Relaxed structures from a DFT study of vanadium (V, which isn't a vacancy) on C's site in Si2CN4 (Aea2)

They can include metastable forms and reference structures, such as a clean host or a free molecule. Learned potentials proposed many of the starting structures, and made any amorphous part.

A periodic cell (C11N48Si24V, atomic moments summing to 0.8 μB), relaxed in r2SCAN with forces of up to 0.25 eV/Å left:
84
Lattice="10.9346 0 0 5.4673 -6.963 -7.2743 5.4673 6.963 -7.2743" pbc="T T T"
C 16.37 0.027 -14.323
N 19.288 -1.213 -11.939
N 13.795 -1.14 -11.855
C 19.138 -0.018 -11.919
C 13.686 0.06 -11.846
N 18.969 1.175 -11.838
N 13.601 1.264 -11.758
Si 7.67 -4.075 -9.702
Si 13.092 -4.103 -9.701
Si 10.395 -2.764 -9.708
Si 15.845 -2.786 -9.7
Si 16.972 2.791 -9.688
Si 11.465 2.885 -9.693
Si 8.719 4.185 -9.697
Si 14.271 4.188 -9.649
N 10.725 -1.12 -9.497
C 10.94 0.067 -9.477
N 15.966 -1.13 -9.418
C 16.345 0.012 -9.437
N 16.709 1.159 -9.393
N 11.158 1.251 -9.394
N 17.14 -3.607 -8.952
N 11.617 -3.705 -8.927
N 14.368 -3.28 -8.931
N 8.901 -3.139 -8.937
N 7.53 3.199 -8.934
N 12.965 3.332 -8.933
N 15.744 3.712 -8.911
N 10.239 3.843 -8.947
N 16.379 -5.736 -7.449
Si 5.961 -4.159 -7.317
Si 11.434 -4.114 -7.262
Si 14.187 -2.86 -7.264
Si 8.701 -2.819 -7.255
Si 7.717 2.776 -7.271
Si 13.102 2.798 -7.288
Si 10.391 4.174 -7.262
N 13.404 1.141 -7.204
Si 15.915 3.979 -7.187
N 11.004 -5.735 -7.069
N 13.762 -1.238 -7.054
C 8.279 -0.007 -7.052
C 13.591 -0.048 -7.148
N 8.301 1.199 -7.087
N 8.274 -1.21 -6.954
N 10.808 5.789 -6.981
N 5.406 5.535 -6.735
N 7.494 -3.818 -6.522
N 12.961 -3.819 -6.513
N 15.703 -3.171 -6.516
N 10.23 -3.141 -6.499
N 6.173 2.921 -6.515
N 11.598 3.177 -6.524
N 14.367 3.629 -6.501
N 8.866 3.83 -6.521
Si 4.915 -2.821 -4.852
Si 14.216 4.121 -4.87
Si 8.713 4.202 -4.852
Si 13.127 -4.168 -4.836
Si 7.67 -4.108 -4.833
Si 10.409 -2.783 -4.827
Si 6.007 2.767 -4.813
Si 11.452 2.858 -4.838
N 5.272 -1.195 -4.579
N 10.867 -1.173 -4.559
C 10.957 0.032 -4.591
C 5.462 -0.01 -4.52
N 11.047 1.233 -4.534
N 5.66 1.173 -4.382
N 6.148 -3.762 -4.096
N 11.604 -3.797 -4.09
N 3.403 -3.179 -4.094
N 8.864 -3.059 -4.072
N 7.517 3.206 -4.094
N 12.974 3.198 -4.107
N 4.784 3.766 -4.094
N 10.235 3.841 -4.107
N 2.852 -1.149 -2.186
C 2.719 0.053 -2.209
N 7.799 1.139 -2.247
N 2.568 1.248 -2.183
C 8.279 0.059 -2.137
N 8.862 -1.029 -1.949
V 10.558 -0.342 -0.733

A periodic cell (C11N48Si24V, charge -1), relaxed in r2SCAN with forces of up to 0.21 eV/Å left:
84
Lattice="10.9346 0 0 5.4673 -6.963 -7.2743 5.4673 6.963 -7.2743" pbc="T T T"
C 16.448 -0.07 -14.308
V 11.371 0.155 -13.173
C 13.228 -0.202 -12.38
N 12.878 1.022 -11.989
N 14.076 -1.046 -11.93
N 19.226 -1.277 -11.766
C 19.142 -0.076 -11.84
N 19.082 1.136 -11.841
Si 13.177 -4.163 -9.725
Si 7.695 -4.14 -9.695
Si 10.442 -2.872 -9.703
Si 15.887 -2.795 -9.708
Si 11.448 2.805 -9.692
Si 8.727 4.141 -9.686
Si 14.187 4.082 -9.686
Si 16.91 2.842 -9.647
N 10.867 -1.233 -9.531
C 10.943 -0.028 -9.507
N 11.005 1.178 -9.457
N 16.183 -1.158 -9.412
C 16.331 0.036 -9.427
N 16.478 1.234 -9.365
N 17.15 -3.681 -8.959
N 11.661 -3.834 -8.939
N 8.931 -3.184 -8.936
N 14.391 -3.226 -8.941
N 12.969 3.111 -8.926
N 7.512 3.171 -8.939
N 10.24 3.77 -8.938
N 15.716 3.858 -8.897
Si 11.489 -4.213 -7.267
Si 6.062 -4.148 -7.307
Si 14.215 -2.909 -7.264
Si 8.782 -2.827 -7.254
Si 13.108 2.722 -7.256
Si 7.68 2.803 -7.265
Si 10.412 4.092 -7.26
N 5.858 -5.802 -7.249
Si 15.858 4.151 -7.165
N 11.07 -5.829 -7.01
N 13.781 -1.301 -6.974
N 8.5 -1.185 -7.007
C 13.63 -0.106 -7.032
C 8.312 0.004 -7.05
N 13.468 1.087 -7.027
N 8.143 1.195 -7.037
N 10.908 5.691 -7.006
N 13.007 -3.892 -6.51
N 7.541 -3.722 -6.495
N 10.289 -3.23 -6.508
N 15.729 -3.241 -6.515
N 6.147 3.053 -6.54
N 11.585 3.063 -6.514
N 14.315 3.671 -6.508
N 8.886 3.791 -6.533
N 5.239 5.611 -6.431
Si 4.918 -2.813 -4.854
Si 8.758 4.25 -4.869
Si 7.596 -4.252 -4.847
Si 13.155 -4.206 -4.82
Si 10.389 -2.915 -4.82
Si 6.045 2.803 -4.845
Si 11.445 2.753 -4.821
Si 14.198 4.072 -4.849
N 5.192 -1.161 -4.675
C 10.871 -0.072 -4.558
C 5.51 -0.001 -4.613
N 10.66 -1.263 -4.532
N 11.07 1.119 -4.529
N 5.83 1.156 -4.499
N 11.64 -3.838 -4.071
N 6.141 -3.713 -4.064
N 8.905 -3.395 -4.062
N 3.413 -3.197 -4.089
N 12.979 3.105 -4.103
N 7.528 3.275 -4.095
N 4.764 3.676 -4.078
N 10.259 3.779 -4.102
N 8.234 -1.256 -2.313
C 8.173 -0.049 -2.301
N 8.085 1.156 -2.265
N 2.9 -1.194 -2.156
C 2.754 0.005 -2.178
N 2.626 1.202 -2.155

A periodic cell (C11N48Si24V, charge -1), relaxed in r2SCAN with forces of up to 0.30 eV/Å left:
84
Lattice="10.9346 0 0 5.4673 -6.963 -7.2743 5.4673 6.963 -7.2743" pbc="T T T"
C 16.389 0.039 -14.272
N 13.586 -1.042 -12.364
C 13.615 0.143 -12.018
N 19.33 -1.111 -11.913
C 19.19 0.088 -11.898
N 19.051 1.289 -11.823
N 13.634 1.31 -11.727
N 15.657 -3.009 -11.367
Si 7.635 -4.262 -9.735
Si 13.133 -4.122 -9.693
Si 10.368 -2.851 -9.692
Si 11.403 2.834 -9.669
Si 16.929 2.784 -9.711
Si 14.177 4.143 -9.65
Si 15.874 -2.83 -9.646
N 16.689 1.12 -9.576
Si 8.653 4.295 -9.596
N 10.722 -1.199 -9.468
C 10.861 0.001 -9.463
C 16.462 -0.051 -9.448
N 11.001 1.202 -9.405
N 16.245 -1.226 -9.271
N 11.623 -3.771 -8.927
N 17.069 -3.845 -8.924
N 8.879 -3.293 -8.937
N 14.346 -3.175 -8.922
N 7.497 3.143 -8.943
N 12.925 3.181 -8.93
N 15.635 3.591 -8.943
N 10.21 3.849 -8.938
N 16.364 5.658 -7.363
Si 8.756 -2.782 -7.298
N 8.512 -1.118 -7.27
Si 7.64 2.805 -7.263
Si 13.093 2.825 -7.25
Si 15.863 4.089 -7.304
Si 10.368 4.189 -7.269
V 6.871 6.543 -7.296
Si 6.083 -4.206 -7.214
Si 11.468 -4.101 -7.24
Si 14.23 -2.827 -7.243
C 8.271 0.044 -7.112
N 11.098 -5.731 -6.965
N 13.93 -1.176 -6.984
C 13.663 0 -7.01
N 13.396 1.178 -6.989
N 10.737 5.811 -6.954
N 6.273 -5.82 -6.858
N 8.051 1.213 -6.914
N 12.973 -3.732 -6.49
N 15.704 -3.278 -6.481
N 10.256 -3.123 -6.502
N 6.116 3.095 -6.501
N 11.579 3.225 -6.515
N 8.858 3.79 -6.527
N 14.332 3.773 -6.519
N 7.512 -3.547 -6.438
Si 14.167 4.191 -4.858
Si 8.668 4.253 -4.888
Si 13.147 -4.054 -4.804
Si 7.666 -4.022 -4.812
Si 4.919 -2.791 -4.831
Si 10.398 -2.728 -4.825
Si 5.979 2.829 -4.82
Si 11.4 2.927 -4.833
N 5.39 -1.173 -4.697
N 10.8 -1.095 -4.605
C 5.539 0.018 -4.591
C 10.878 0.112 -4.597
N 10.937 1.318 -4.549
N 5.727 1.202 -4.443
N 6.128 -3.763 -4.06
N 11.608 -3.723 -4.088
N 8.875 -3.054 -4.069
N 7.479 3.31 -4.072
N 12.911 3.284 -4.094
N 4.736 3.783 -4.097
N 3.378 -3.009 -4.041
N 2.556 1.063 -2.563
C 8.22 0.008 -2.166
N 8.052 1.202 -2.242
N 8.376 -1.185 -2.05
C 2.234 0.072 -1.81
N 2.668 -1.174 -1.65

A periodic cell (C11N48Si24V, charge -1, atomic moments summing to 1.5 μB), relaxed in r2SCAN with forces of up to 0.27 eV/Å left:
84
Lattice="10.9346 0 0 5.4673 -6.963 -7.2743 5.4673 6.963 -7.2743" pbc="T T T"
C 16.431 -0.054 -14.317
V 11.571 0.051 -13.366
C 13.428 -0.138 -12.198
N 13.002 1.057 -12.028
C 19.122 -0.085 -11.85
N 19.272 -1.281 -11.829
N 14.121 -1.092 -11.783
N 18.953 1.11 -11.789
Si 13.18 -4.167 -9.713
Si 7.687 -4.143 -9.686
Si 10.444 -2.87 -9.717
Si 15.887 -2.813 -9.703
Si 11.438 2.812 -9.704
Si 16.917 2.822 -9.665
Si 8.713 4.13 -9.69
Si 14.189 4.086 -9.689
N 10.858 -1.23 -9.546
C 10.943 -0.025 -9.538
N 11.027 1.179 -9.489
N 16.182 -1.172 -9.45
C 16.357 0.016 -9.448
N 16.521 1.209 -9.379
N 17.15 -3.678 -8.95
N 11.663 -3.825 -8.942
N 8.935 -3.191 -8.948
N 14.386 -3.214 -8.939
N 12.957 3.126 -8.94
N 7.504 3.167 -8.932
N 10.227 3.767 -8.935
N 15.707 3.799 -8.915
Si 11.49 -4.201 -7.27
Si 5.99 -4.094 -7.284
Si 14.195 -2.872 -7.264
Si 8.776 -2.827 -7.271
Si 13.099 2.739 -7.27
Si 7.686 2.784 -7.262
Si 10.399 4.107 -7.258
Si 15.881 4.067 -7.194
N 5.511 -5.655 -7.108
C 13.559 -0.093 -7.056
C 8.353 0.01 -7.068
N 11.054 -5.815 -7.025
N 13.65 -1.293 -7.007
N 8.474 -1.186 -7.03
N 13.441 1.105 -7.045
N 8.266 1.212 -7.05
N 10.877 5.708 -7.004
N 5.398 5.522 -6.569
N 13.012 -3.898 -6.513
N 7.523 -3.713 -6.52
N 10.283 -3.221 -6.515
N 15.728 -3.062 -6.524
N 6.136 2.928 -6.544
N 11.583 3.09 -6.515
N 14.328 3.655 -6.517
N 8.863 3.825 -6.523
Si 7.596 -4.191 -4.873
Si 14.213 4.064 -4.861
Si 13.143 -4.226 -4.825
Si 10.389 -2.904 -4.828
Si 4.895 -2.79 -4.841
Si 11.466 2.748 -4.827
Si 6.048 2.765 -4.839
Si 8.773 4.199 -4.843
C 10.893 -0.072 -4.573
N 11.11 1.115 -4.553
N 10.667 -1.258 -4.539
N 5.122 -1.151 -4.522
C 5.483 -0.004 -4.5
N 5.843 1.142 -4.403
N 11.632 -3.83 -4.081
N 6.138 -3.707 -4.08
N 8.895 -3.358 -4.075
N 3.405 -3.23 -4.085
N 12.993 3.102 -4.101
N 7.531 3.255 -4.094
N 4.779 3.673 -4.094
N 10.267 3.742 -4.094
N 8.265 -1.249 -2.285
C 8.197 -0.043 -2.278
N 8.101 1.16 -2.25
N 2.876 -1.203 -2.176
C 2.724 -0.005 -2.172
N 2.583 1.191 -2.115

A periodic cell (C11N48Si24V, charge -2, atomic moments summing to 0.8 μB), relaxed in r2SCAN with forces of up to 0.16 eV/Å left:
84
Lattice="10.9346 0 0 5.4673 -6.963 -7.2743 5.4673 6.963 -7.2743" pbc="T T T"
C 16.4 0.05 -14.29
N 13.841 -1.143 -11.887
C 19.095 0.021 -11.783
C 13.694 0.054 -11.83
N 19.001 1.228 -11.811
N 19.158 -1.178 -11.668
N 13.565 1.253 -11.705
Si 7.742 -4.015 -9.764
Si 13.144 -4.262 -9.668
Si 15.892 -2.832 -9.681
Si 10.449 -2.749 -9.7
Si 16.987 2.812 -9.675
Si 11.47 2.918 -9.713
Si 8.743 4.234 -9.704
Si 14.268 4.265 -9.617
C 10.921 0.098 -9.505
N 10.993 1.304 -9.507
N 16.08 -1.163 -9.401
N 10.839 -1.105 -9.443
C 16.423 -0.01 -9.448
N 16.757 1.151 -9.437
N 17.182 -3.695 -8.959
N 10.265 3.9 -8.951
N 11.652 -3.716 -8.924
N 14.404 -3.296 -8.94
N 8.94 -3.086 -8.929
N 7.562 3.228 -8.942
N 12.978 3.273 -8.946
N 15.743 3.683 -8.888
N 13.03 0.933 -7.417
N 5.593 -5.879 -7.276
Si 6.033 -4.272 -7.314
Si 11.466 -4.098 -7.264
Si 14.251 -2.915 -7.279
Si 13.052 2.637 -7.323
Si 7.727 2.85 -7.268
Si 10.429 4.194 -7.26
Si 8.738 -2.801 -7.249
C 13.485 -0.167 -7.218
Si 15.75 3.893 -7.167
N 8.192 1.227 -7.067
N 11.001 -5.71 -6.994
N 13.912 -1.274 -6.995
C 8.252 0.023 -7.031
N 10.849 5.809 -6.963
N 8.314 -1.181 -6.942
N 7.559 -3.827 -6.513
N 12.99 -3.812 -6.505
N 15.759 -3.245 -6.529
N 10.271 -3.11 -6.491
N 6.225 3.135 -6.502
N 11.605 3.173 -6.535
N 8.91 3.85 -6.511
N 14.373 3.151 -6.437
N 15.384 5.364 -6.343
Si 14.372 4.305 -5.051
Si 4.959 -2.803 -4.885
Si 7.713 -4.092 -4.815
Si 13.155 -4.127 -4.824
Si 10.429 -2.747 -4.813
Si 6.042 2.837 -4.81
Si 11.553 2.904 -4.829
Si 8.752 4.173 -4.821
N 5.311 -1.171 -4.643
N 10.879 -1.134 -4.583
C 5.473 0.024 -4.636
C 11.024 0.066 -4.581
N 5.618 1.216 -4.586
N 11.191 1.258 -4.53
N 11.635 -3.752 -4.074
N 6.189 -3.715 -4.103
N 3.441 -3.132 -4.102
N 8.902 -3.059 -4.057
N 7.564 3.174 -4.07
N 13.054 3.307 -4.14
N 4.835 3.815 -4.074
N 10.284 3.839 -4.1
N 7.783 1.033 -2.274
N 2.859 -1.109 -2.182
C 2.774 0.101 -2.237
N 2.692 1.3 -2.244
N 8.868 -1.062 -1.845
C 8.528 0.216 -1.615
V 10.022 -0.28 -0.344

A periodic cell (C11N48Si24V, charge -4, atomic moments summing to 0.8 μB), relaxed in r2SCAN with forces of up to 0.22 eV/Å left:
84
Lattice="10.9346 0 0 5.4673 -6.963 -7.2743 5.4673 6.963 -7.2743" pbc="T T T"
C 16.438 -0.03 -14.427
V 11.338 -0.026 -12.721
C 13.29 0.026 -12.091
N 19.215 -1.352 -11.87
N 14.123 -0.992 -11.861
C 19.061 -0.157 -11.891
N 18.821 1.03 -11.856
N 13.683 1.28 -11.838
C 11.014 -0.003 -10.464
Si 10.453 -2.737 -9.805
N 10.799 -1.156 -9.812
Si 11.471 2.705 -9.817
Si 7.686 -4.189 -9.668
Si 13.166 -4.081 -9.736
Si 15.921 -2.843 -9.688
N 11.101 1.117 -9.737
Si 16.908 2.807 -9.665
Si 8.746 4.048 -9.716
Si 14.216 4.159 -9.678
N 16.379 -1.229 -9.387
C 16.423 -0.022 -9.435
N 16.501 1.182 -9.382
N 11.661 -3.741 -8.967
N 8.932 -3.194 -8.985
N 12.974 3.173 -8.977
N 10.252 3.7 -8.975
N 17.1 -3.853 -8.912
N 14.392 -3.162 -8.947
N 7.513 3.122 -8.949
N 15.74 3.827 -8.899
Si 11.499 -4.161 -7.317
Si 8.808 -2.808 -7.314
Si 14.2 -2.833 -7.271
Si 7.718 2.795 -7.263
Si 13.09 2.765 -7.323
Si 10.398 4.109 -7.318
Si 6.007 -4.154 -7.164
N 10.879 5.732 -7.166
N 11.09 -5.793 -7.128
N 8.568 -1.153 -7.059
C 13.489 -0.078 -7.087
C 8.441 0.041 -7.086
N 13.388 1.12 -7.057
Si 15.922 4.117 -7.149
N 13.573 -1.279 -7.032
N 8.334 1.239 -7.033
N 15.743 -2.972 -6.561
N 6.157 2.901 -6.568
N 5.584 -5.583 -6.499
N 13.027 -3.894 -6.532
N 7.56 -3.647 -6.541
N 10.306 -3.209 -6.524
N 11.599 3.154 -6.522
N 14.34 3.627 -6.545
N 8.88 3.856 -6.543
N 5.429 5.496 -6.393
Si 13.139 -4.277 -4.851
Si 7.707 -4.144 -4.871
Si 4.912 -2.776 -4.86
Si 6.079 2.735 -4.859
Si 14.219 3.992 -4.878
Si 8.742 4.359 -4.855
Si 10.437 -2.856 -4.841
Si 11.433 2.805 -4.842
N 10.938 -1.239 -4.625
C 10.968 -0.033 -4.647
N 11.004 1.172 -4.61
N 4.925 -1.094 -4.523
C 5.477 -0.018 -4.538
N 6.023 1.058 -4.493
N 11.638 -3.842 -4.084
N 6.229 -3.546 -4.12
N 3.43 -3.316 -4.112
N 8.922 -3.089 -4.092
N 12.965 3.071 -4.091
N 7.541 3.277 -4.121
N 4.736 3.497 -4.112
N 10.252 3.788 -4.092
N 2.874 -1.272 -2.221
C 2.743 -0.071 -2.203
C 8.237 0.04 -2.192
N 2.62 1.13 -2.151
N 8.1 1.239 -2.225
N 8.365 -1.16 -2.116

A periodic cell (C11N48Si24V, charge +2, atomic moments summing to 0.6 μB), relaxed in r2SCAN with forces of up to 0.15 eV/Å left:
84
Lattice="10.9346 0 0 5.4673 -6.963 -7.2743 5.4673 6.963 -7.2743" pbc="T T T"
C 16.411 -0.001 -14.253
V 10.953 -0.005 -13.008
N 20.068 -0.851 -12.175
N 12.767 0.842 -12.172
C 13.438 -0.205 -11.992
C 19.395 0.196 -11.993
N 13.957 -1.257 -11.814
N 18.876 1.247 -11.813
Si 14.176 4.08 -9.754
Si 13.168 -4.199 -9.686
Si 7.721 -4.076 -9.749
Si 10.461 -2.825 -9.68
Si 15.891 -2.833 -9.727
Si 11.436 2.822 -9.677
Si 16.94 2.829 -9.726
Si 8.725 4.202 -9.691
N 16.294 -1.202 -9.541
C 16.418 -0.001 -9.54
N 16.541 1.201 -9.505
N 10.896 -1.207 -9.431
C 10.95 -0.001 -9.424
N 11.005 1.205 -9.409
N 17.115 -3.806 -8.972
N 14.377 -3.182 -8.964
N 8.918 -3.131 -8.957
N 12.979 3.139 -8.961
N 7.517 3.187 -8.967
N 10.248 3.835 -8.955
N 15.715 3.804 -8.976
N 11.643 -3.836 -8.948
Si 11.482 -4.158 -7.266
Si 5.968 -4.104 -7.307
Si 8.725 -2.845 -7.273
Si 14.202 -2.759 -7.303
Si 7.694 2.76 -7.31
Si 13.168 2.848 -7.278
Si 15.931 4.098 -7.311
Si 10.412 4.153 -7.273
N 13.852 -1.134 -7.056
N 8.049 1.133 -7.079
C 8.148 -0.068 -7.032
C 13.746 0.068 -7.03
N 11.17 -5.78 -6.926
N 8.238 -1.268 -6.928
N 13.648 1.268 -6.945
N 10.716 5.778 -6.945
N 5.327 -5.696 -6.84
N 5.64 5.69 -6.844
N 7.51 -3.898 -6.568
N 14.388 3.893 -6.572
N 12.996 -3.731 -6.531
N 10.245 -3.186 -6.541
N 15.729 -3.105 -6.536
N 6.169 3.1 -6.537
N 11.65 3.188 -6.542
N 8.9 3.727 -6.534
Si 7.563 -4.274 -4.898
Si 13.107 -4.018 -4.855
Si 10.34 -2.814 -4.868
Si 11.555 2.815 -4.87
Si 8.787 4.008 -4.857
Si 14.33 4.267 -4.902
Si 4.944 -2.785 -4.842
Si 6.018 2.783 -4.843
N 10.547 -1.144 -4.607
C 5.482 -0.003 -4.576
C 10.953 0.001 -4.624
N 11.358 1.145 -4.599
N 5.393 -1.203 -4.536
N 5.569 1.198 -4.548
N 6.105 -3.838 -4.104
N 11.613 -3.697 -4.109
N 8.866 -3.433 -4.127
N 3.425 -3.134 -4.102
N 7.536 3.127 -4.098
N 13.027 3.431 -4.124
N 10.278 3.687 -4.107
N 4.852 3.829 -4.106
N 8.301 -1.253 -2.361
N 2.669 1.259 -2.361
C 8.201 -0.054 -2.281
C 2.763 0.058 -2.285
N 2.859 -1.141 -2.166
N 8.098 1.144 -2.155

A periodic cell (C11N48Si24V, charge -1), relaxed in r2SCAN with forces of up to 0.13 eV/Å left:
84
Lattice="10.9346 0 0 5.4673 -6.963 -7.2743 5.4673 6.963 -7.2743" pbc="T T T"
C 16.385 0.036 -14.278
N 13.614 -1.076 -12.264
N 19.341 -1.131 -11.951
C 13.63 0.119 -11.983
C 19.2 0.069 -11.927
N 19.062 1.269 -11.847
N 13.632 1.298 -11.741
Si 7.642 -4.28 -9.746
Si 13.127 -4.156 -9.699
Si 10.367 -2.864 -9.7
Si 15.876 -2.868 -9.654
Si 16.937 2.748 -9.723
Si 11.396 2.82 -9.678
Si 14.18 4.112 -9.658
N 16.727 1.079 -9.583
Si 8.652 4.277 -9.612
N 10.715 -1.212 -9.473
C 16.476 -0.089 -9.459
C 10.85 -0.011 -9.472
N 10.985 1.19 -9.417
N 16.24 -1.26 -9.284
N 7.5 3.13 -8.953
N 15.632 3.54 -8.954
N 17.073 -3.879 -8.935
N 11.621 -3.784 -8.935
N 8.877 -3.306 -8.946
N 14.347 -3.215 -8.933
N 12.919 3.16 -8.941
N 10.207 3.841 -8.945
N 16.362 5.631 -7.403
V 6.88 6.494 -7.35
Si 14.237 -2.854 -7.257
Si 8.749 -2.796 -7.306
N 8.48 -1.133 -7.266
Si 7.648 2.799 -7.271
Si 13.088 2.797 -7.264
Si 15.862 4.054 -7.321
Si 10.366 4.184 -7.275
Si 6.091 -4.248 -7.227
Si 11.462 -4.107 -7.248
C 8.279 0.039 -7.117
N 11.094 -5.735 -6.964
N 13.977 -1.193 -7.006
C 13.67 -0.026 -7.029
N 13.362 1.143 -7.007
N 10.735 5.806 -6.967
N 6.31 -5.866 -6.888
N 8.102 1.217 -6.924
N 12.968 -3.737 -6.499
N 15.702 -3.331 -6.491
N 10.251 -3.128 -6.51
N 6.121 3.072 -6.511
N 11.578 3.215 -6.526
N 14.335 3.735 -6.529
N 8.848 3.807 -6.532
N 7.507 -3.566 -6.446
Si 8.674 4.228 -4.875
Si 14.172 4.168 -4.871
Si 13.147 -4.075 -4.817
Si 7.665 -4.044 -4.82
Si 4.918 -2.821 -4.847
Si 10.399 -2.749 -4.829
Si 5.979 2.801 -4.829
Si 11.405 2.903 -4.844
N 5.383 -1.199 -4.725
N 10.825 -1.124 -4.597
C 5.529 -0.008 -4.612
C 10.898 0.084 -4.604
N 10.956 1.289 -4.57
N 5.712 1.176 -4.46
N 6.128 -3.78 -4.068
N 11.605 -3.758 -4.101
N 8.872 -3.069 -4.079
N 3.378 -3.031 -4.053
N 7.481 3.267 -4.081
N 12.913 3.271 -4.102
N 4.74 3.764 -4.105
N 10.195 3.912 -4.096
N 2.585 1.047 -2.582
C 8.216 -0.027 -2.161
N 8.02 1.164 -2.235
N 8.399 -1.215 -2.044
C 2.233 0.057 -1.846
N 2.661 -1.188 -1.676

A periodic cell (C11N48Si24V, atomic moments summing to 0.9 μB), relaxed in r2SCAN with forces of up to 0.14 eV/Å left:
84
Lattice="10.9346 0 0 5.4673 -6.963 -7.2743 5.4673 6.963 -7.2743" pbc="T T T"
C 16.353 0.042 -14.308
N 19.631 -1.021 -12.522
C 19.225 0.079 -12.127
N 13.814 -1.152 -11.84
C 13.696 0.049 -11.816
N 18.871 1.179 -11.817
N 13.599 1.253 -11.713
Si 7.687 -4.085 -9.725
Si 13.116 -4.148 -9.691
Si 15.871 -2.868 -9.678
Si 10.401 -2.774 -9.697
Si 16.974 2.742 -9.725
Si 11.449 2.884 -9.693
Si 8.698 4.179 -9.683
N 16.771 1.081 -9.56
Si 14.264 4.175 -9.622
N 10.679 -1.122 -9.468
C 16.453 -0.075 -9.489
C 10.911 0.063 -9.466
N 16.151 -1.235 -9.369
N 11.127 1.248 -9.41
N 17.116 -3.797 -8.945
N 11.627 -3.726 -8.931
N 14.371 -3.277 -8.924
N 8.904 -3.166 -8.93
N 7.521 3.158 -8.935
N 12.946 3.307 -8.942
N 15.702 3.552 -8.942
N 10.223 3.84 -8.942
Si 5.93 -4.213 -7.259
Si 11.445 -4.1 -7.256
Si 14.207 -2.832 -7.266
Si 7.74 2.724 -7.27
Si 13.111 2.809 -7.301
Si 15.991 3.876 -7.273
Si 10.377 4.182 -7.263
Si 8.689 -2.857 -7.249
N 13.36 1.15 -7.18
N 16.134 -5.708 -7.088
N 13.722 -1.228 -7.067
C 8.294 -0.05 -7.065
C 13.556 -0.037 -7.143
N 8.366 1.154 -7.125
N 5.683 5.42 -7.07
V 15.438 6.641 -7.078
N 11.065 -5.73 -7.034
N 8.237 -1.251 -6.951
N 10.723 5.812 -6.974
N 7.499 -3.874 -6.51
N 12.984 -3.809 -6.516
N 10.229 -3.138 -6.492
N 15.737 -3.066 -6.523
N 6.187 2.809 -6.506
N 11.628 3.243 -6.523
N 14.425 3.61 -6.54
N 8.869 3.796 -6.509
Si 14.277 4.198 -4.944
Si 7.674 -4.116 -4.81
Si 13.113 -4.104 -4.839
Si 4.929 -2.791 -4.843
Si 10.388 -2.732 -4.822
Si 6.005 2.751 -4.799
Si 11.498 2.918 -4.844
Si 8.711 4.179 -4.84
N 10.777 -1.101 -4.59
C 11.027 0.081 -4.602
N 11.289 1.259 -4.559
N 5.284 -1.178 -4.486
C 5.437 0.012 -4.423
N 5.589 1.202 -4.272
N 6.141 -3.765 -4.095
N 11.605 -3.739 -4.1
N 3.412 -3.177 -4.088
N 8.85 -3.029 -4.062
N 7.518 3.178 -4.084
N 12.983 3.431 -4.093
N 4.808 3.831 -4.113
N 10.228 3.803 -4.093
N 2.641 1.24 -2.381
C 2.728 0.04 -2.291
N 2.834 -1.159 -2.182
N 7.906 1.112 -2.243
C 8.315 0.009 -2.034
N 8.775 -1.102 -1.715
